Computed values

- Sr2PdO3, (001) film, about 13 Å thick, with Ba for the outermost Sr: optB88-vdW computed band gap 0.18 eV
- monoclinic GaAlS3 [No. 8]: HSE06@PBE computed band gap 2.22 eV
- Co2NiSi6 [I4/mmm], (100) surface, 5.6 Å film: r2SCAN+rVV10 computed band gap 0.00 eV
- monoclinic KO3Cl: LDA computed band gap 5.36 eV [expt.: band gap 8.0 eV (reflection and photoemission yield spectra)]
- orthorhombic BaCl2 (010) surface [No. 62], 9.3 Å film: rSCAN computed band gap 5.73 eV
- monoclinic ordered In0.5Ga0.5N (010) surface [No. 8], 5.0 Å film: HSE06@PBE computed band gap 1.63 eV [expt.: In0.5Ga0.5N (alloy, wurtzite, P63mc): band gap 1.75 eV (film, 295 K, optical absorption)]
- rhombohedral LaScBiAlO6 [No. 146]: PBE computed band gap 2.46 eV
- rock-salt CsF [No. 225]: PBE computed band gap 5.56 eV [expt.: band gap 9.9 eV]
- beta-Lu2Si2O7 (110) surface, 5.3 Å film: PBE computed band gap 3.62 eV [expt.: bulk Lu2Si2O7 (C2/m): optical gap 7.15 eV (10 K, exciton peak in synchrotron VUV luminescence excitation)]
- monoclinic ordered Hf0.5Zr0.5Se2 [No. 11], sheet, 2 layers: HSE06@PBE (remark: doubtful: the step to a band edge, which was taken from another method's bands, may not hold here) computed band gap 1.14 eV
- orthorhombic ordered Cd0.5Zn0.5Se (010) surface [No. 26], 14.4 Å film: HSE06@PBE computed band gap 2.09 eV [expt.: bulk Cd0.5Zn0.5Se (alloy, F-43m): band gap 2.1 eV (experimental value quoted from Adachi's 2009 compilation)]
- Si (110) surface, 9.6 Å film, hydrogen-capped: HSE06@PBE computed band gap 1.68 eV [expt.: bulk Si (adamantine, Fd-3m): band gap 1.12 eV (300 K)]